{"formula": "RuO2", "sg": "P42/mnm", "case": "-1.2% biaxial strain in the (001) plane", "xc": "PBE", "DOS within ~0.2 eV of E_F [states/eV per atom]": 0.543}
{"formula": "Mg2PbPBr3", "sg": "P4/mmm", "xc": "LDA", "V/N [Å^3/atom]": 25}
{"formula": "Na2CdSnSe4", "sg": "C2/m", "case": "-0.75% biaxial strain in the (010) plane", "xc": "PBEsol", "distance from selenium to the furthest atom in its first coordination sphere [angstrom]": 3.039, "ε_zz (z normal to the (010) plane) [%]": 0.454}
{"formula": "Pb2TiSnO6", "sg": "I4mm", "case": "at 1.5 GPa", "xc": "PBEsol", "theoretical minimum vertical band gap [eV]": 2.125}
{"formula": "PdNi3Ge4", "sg": "Pm", "case": "+2% uniaxial strain along [010]", "xc": "optB88-vdW", "theoretical bandgap energy [eV]": 0.0}
{"formula": "3R-MoSSe", "sg": "R3m", "xc": "optB88-vdW", "single-crystal elastic constant C33 [GPa]": 48.09, "single-crystal elastic constant C44 [GPa]": 14.53, "Voigt-Reuss-Hill Poisson ratio ν_VRH": 0.236}
{"formula": "Cr2HfTiN4", "sg": "P2/m", "xc": "r²SCAN", "remark": "doubtful", "magnetization M [Bohr magnetons per atom]": 0.5}
{"formula": "NbWCo4", "sg": "F-43m", "xc": "PBEsol", "DOS within ~0.2 eV of E_F [states/eV per atom]": 1.683, "spin polarization P close to the Fermi level [%]": -6.82, "largest local magnetic moment (spin contribution) [μB]": 0.183}
{"formula": "WTaS4", "sg": "P-6m2", "xc": "PBE+D3(BJ)", "DOS within ~0.2 eV of E_F [states/eV per atom]": 0.388}
{"formula": "CsHSO4", "sg": "P21/c", "case": "-1% biaxial strain in the (100) plane", "xc": "PET-OMAD-S (machine-learned potential)", "V/N [Å^3/atom]": 16, "expt.": "unstrained CsHSO4 (P21/c): volume 16.34 Å³/atom (diffraction)"}
{"formula": "Sb2TeSe", "sg": "P3m1", "xc": "r²SCAN", "remark": "doubtful: it includes the strain energy of another functional's geometry", "formation energy from the elements [eV atom⁻¹]": -0.2}
{"formula": "O3-NaScO2", "case": "-1.5% biaxial strain in the (0001) plane", "xc": "GW (G0W0@PBEsol)", "theoretical minimum vertical band gap [eV]": 7.113}
{"formula": "InPN2", "sg": "Pmmn", "xc": "rev-vdW-DF2", "V/N [Å^3/atom]": 16}
{"formula": "ordered Ge0.5Si0.5O2", "sg": "Cmmm", "case": "+1.5% shear strain between [010] and [100]", "xc": "PBE", "strain energy [meV/atom]": 0.504, "shear stress [GPa]": 1.235}
{"formula": "ordered W0.75Mo0.25O3", "sg": "Amm2", "case": "-2.4% uniaxial strain along [010]", "xc": "PBE", "strain energy [meV/atom]": 5.664, "σ_uniaxial (tensile > 0) [GPa]": -5.095}
{"formula": "Si7C6Ge", "sg": "R3m", "case": "at 6 GPa", "xc": "rev-vdW-DF2", "DOS within ~0.4 eV of E_F [states/eV per atom]": 0.122}
{"formula": "CuGaSSe", "sg": "Cc", "xc": "PBEsol", "electron band mass [m_e]": 0.08}
{"formula": "InSb", "sg": "Pmmn", "case": "-3% uniaxial strain along [010]", "xc": "PBE", "cell parameter a [angstrom]": 5.844, "b-axis lattice constant [angstrom]": 5.962, "cell parameter along the c axis [angstrom]": 3.258, "crystallographic density D_x [g/cm³]": 6.921, "avg. NN distance r_NN [angstrom]": 3.047, "shortest bond length from Sb to its first coordination sphere [angstrom]": 3.047, "expt.": "unstrained InSb (zincblende, F-43m): density 5774 kg/m³ (300 K)"}
{"formula": "Sc2TaNbO8", "sg": "P2", "xc": "PBEsol", "modulus of rigidity (Hill average) [GPa]": 70.09, "modulus of elasticity (Hill average) [GPa]": 186.0}
{"formula": "TaNbCN", "sg": "Pm", "case": "-1.5% uniaxial strain along [100]", "xc": "LAK", "DOS within ~0.2 eV of E_F [states/eV per atom]": 0.527}
{"formula": "Ba3ZrTi2O9", "sg": "P4/mmm", "xc": "PBEsol", "cell parameter a [angstrom]": 4.057, "cell parameter along the c axis [angstrom]": 12.07, "crystallographic density D_x [g/cm³]": 6.207, "avg. NN distance r_NN [angstrom]": 2.156}
{"formula": "L12 Ni3Ge", "case": "at 2 GPa", "xc": "PBEsol", "cell parameter a [angstrom]": 3.515, "crystallographic density D_x [g/cm³]": 9.507, "avg. NN distance r_NN [angstrom]": 2.486, "shortest bond length from Ni to its first coordination sphere [angstrom]": 2.486, "distance from nickel to the furthest atom in its first coordination sphere [angstrom]": 2.486, "dilatation ΔV/V [%]": -0.898, "expt.": "Ni3Ge (L1_2, Pm-3m) at ambient pressure: a = 3.56 Å"}
{"formula": "Fe2PtPd9", "sg": "P4/mmm", "xc": "WC", "DOS within ~0.4 eV of E_F [states/eV per atom]": 1.025, "spin polarization P close to the Fermi level [%]": -24.57, "largest local magnetic moment (spin contribution) [μB]": 3.192}
{"formula": "NbMoS4", "sg": "R3m", "case": "+0.8% uniaxial strain along [1-100]", "xc": "LDA", "V/N [Å^3/atom]": 17}